Computed values

Calculations on BC8 Si with SCC-DFTB (tight binding) yield an empirically estimated Vickers hardness of 8.386 GPa, a polycrystalline longitudinal sound velocity of 8.327 km/s, a polycrystalline shear wave velocity of 4.696 km/s and a Debye temperature derived from elastic moduli of 587.9 K. In the lab, it shows a Debye temperature of 517 K (polycrystal, calorimetric, low-temperature heat capacity). In the lab, Si (Fd-3m) shows a longitudinal speed of sound of 8.99 km/s (single crystal) and a transverse speed of sound of 5.39 km/s (single crystal). In the lab, Si (diamond, Fd-3m) shows a Knoop hardness of 1150 kgf/mm² (300 K).
Calculations on zinc-blende InSb in F-43m with LDA yield an empirically estimated Vickers hardness of 3.340 GPa, a polycrystalline longitudinal sound velocity of 3.612 km/s, a polycrystalline shear wave velocity of 1.957 km/s and a Debye temperature derived from elastic moduli of 200.7 K. Experiment gives it a Knoop hardness of 2.2 GPa (sphalerite, 25 g load), a longitudinal speed of sound of 3.59 km/s (293 K), a transverse speed of sound of 1.91 km/s (293 K) and a Debye temperature of 200 K (zincblende, 0 K).